Mg7(PO4)2(OH)8 (P21/c): theory against experiment

### Volume
| source | value | notes |
|---|---|---|
| measured | 8.90 Å³/atom | diffraction |
| r2SCAN meta-GGA | 8.83 Å³/atom | calculated |